Compound & Space group & Case & Theory & Remark & Result & experimental value \\
\hline
InSiO3 & P-31m & - & GGA-PBEsol & - & incompressibility 127 GPa & - \\
tetragonal Ti3MoGa2 intermetallic & No. 123 & (110) face, 11.3 Å thick layer & r2SCAN+SOC & - & E_vac − E_F 4.51 eV & - \\
monoclinic magnesium heptaboride (MgB7) & No. 12 & - & RS-DDH & - & computed largest gap near E_F 2.146 eV; computed electronic gap between occupied and empty levels 2.146 eV & MgB7 (Imma): band gap = 1.9 eV (single crystal, UV-vis spectroscopy) \\
rhombohedral Fr2HCl & No. 166 & - & HSE & - & volume per atom 40.9 Å^3/atom & - \\
tetragonal Ru2CuAl3 intermetallic & No. 129 & (100) face, 6.3 Å thick layer & HSE & - & near-Fermi-level density of states (DOS, window half-width ≈ 0.2 eV) 0.346 states/eV per atom & - \\
PdGeS & Pca21 & - & r2SCAN+SOC & - & computed largest gap near E_F 0.260 eV; computed electronic gap between occupied and empty levels 0.260 eV & - \\
corundum-type diindium trioxide & - & P_O center, site fraction 1/18 & r²SCAN & - & net spin magnetisation per cell 1 Bohr magnetons; maximum atom-resolved spin moment 0.525 Bohr magnetons & - \\
trigonal TiPtS3Te & No. 156 & - & r2SCAN+D3(BJ) & - & a 3.602 Å; cell parameter along the c axis 11.20 Å & - \\
MnAsSeS3 & P-1 & - & HSE & - & magnetic moment 0.36 μB/atom & - \\
hexagonal tungstia (WO3) & No. 193 & neutral V_O center (next to 1 W), calculated in a cell of 24 atoms & mTASK & doubtful: the moment doesn't fit the electron count, so bands are partly filled on this k-mesh & net spin magnetisation per cell 0.514 Bohr magnetons; maximum atom-resolved spin moment 0.154 Bohr magnetons & - \\
rhombohedral Al7P4Sb3 & No. 146 & neutral P_Sb center, 42-atom supercell, referenced to the pure elements & MACE-MPA-0+D3(BJ) (machine-learned potential) & - & defect formation enthalpy ΔH_f -0.94 eV & - \\
tetragonal Hf5In intermetallic & No. 123 & (110) face, 8.8 Å thick layer & HSE & - & E_vac − E_F 3.88 eV & - \\
monoclinic Ru3CoAgAl5 intermetallic & No. 8 & neutral V_Ru center (next to 1 Ag, 7 Al, 2 Co and 4 Ru), calculated in a cell of 30 atoms & r2SCAN+rVV10 & - & near-Fermi-level density of states (DOS, window half-width ≈ 0.4 eV) 0.406 states/eV per atom; degree of spin polarisation around E_F -20.27 %; net spin magnetisation per cell 7.599 Bohr magnetons; maximum atom-resolved spin moment 2.227 Bohr magnetons & - \\
tetragonal calcium lanthanum telluride (CaLa4Te5) & No. 139 & (110) face, 12.7 Å thick layer & GGA-PBEsol & - & near-Fermi-level density of states (DOS, window half-width ≈ 0.2 eV) 0.636 states/eV per atom & - \\
Cs2TaF2Br4 & C2/m & (110) surface, 18.3 Å film & r²SCAN & - & E_vac − E_F 3.47 eV & - \\
Sr2Pt4Zn3Ga & P-4m2 & neutral Pt vacancy (site 1 of 3), 30-atom cell, from the pure elements & r2SCAN-L & doubtful: it includes the strain energy of another functional's geometry & defect formation enthalpy ΔH_f 1.37 eV & - \\
marcasite-type nickel diselenide & No. 58 & Co_Ni center, site fraction 1/8 & r²SCAN & - & a 4.902 Å; cell parameter along the b axis 5.946 Å; cell parameter along the c axis 3.653 Å; ⟨d_NN⟩ (dopant site, 6-fold coordination) 2.409 Å; relative change in volume per atom -0.696 % & - \\
tetragonal Zr4NiGa intermetallic & No. 124 & - & DFT-LDA & doubtful: it includes the strain energy of another functional's geometry & E_f -0.38 eV/atom & - \\
tetragonal Hf2NbMn3 intermetallic & No. 123 & - & rVV10 & - & magnetic moment 0.21 μB/atom & - \\
BaCa2Au2 & Cmc21 & La substituting for Ba, 1 in 6 & DFT-LDA & - & near-Fermi-level density of states (DOS, window half-width ≈ 0.4 eV) 0.735 states/eV per atom & - \\
Sc5Ru4Rh & P4/mmm & (110) surface, 9.0 Å film & HSE & doubtful: it includes the strain energy of another functional's geometry & surface energy per unit area 2.04 J/m2 & - \\
monoclinic copper hafnium sulfide (Cu2HfS3) & No. 11 & (100) face, 6.0 Å thick layer & HSE & - & computed minimum direct energy gap 1.742 eV & - \\
magnesium yttrium arsenide (Mg2YAs2) & - & film, in (11-20) orientation,, thickness ≈ 11 Å, indices referred to the ordered cell, Cd substituted for the outermost Mg & BLYP & - & near-Fermi-level density of states (DOS, window half-width ≈ 0.2 eV) 0.297 states/eV per atom & - \\
tetragonal Sc4AgZn intermetallic & No. 123 & (110) face, 6.9 Å thick layer & HSE & doubtful: it includes the strain energy of another functional's geometry & surface energy per unit area 1.14 J/m2 & - \\